How well do first-principles methods describe alpha-PbO2-type GeO2 (Pbcn)?

### Bulk modulus
| source | value | notes |
|---|---|---|
| HSE06 | 267.1 GPa | calculated |
| PBE | 204.5 GPa | calculated |
| r2SCAN | 263 GPa | calculated |
| r²SCAN+rVV10 | 269 GPa | calculated |
| PET-OMat-S (machine-learned potential) | 214.3 GPa | calculated |
| rigid-ion Morse (force field) | 277.1 GPa | calculated |
| SevenNet-l3i5 (machine-learned potential) | 217.2 GPa | calculated |
| AFQMC on the volume (with the RPA's size correction and r²SCAN's curve) | 251 GPa | calculated |
| PBEsol | 240 GPa | calculated |
| MACE-MPA-0 (machine-learned potential) | 212.1 GPa | calculated |
| PET-OMAD-S (machine-learned potential) | 235.5 GPa | calculated |
| the RPA on the bulk modulus (on r²SCAN's orbitals) | 275 GPa | calculated |
| HISS | 296.6 GPa | calculated |
| experiment | 256 GPa | powder, diamond-anvil X-ray diffraction |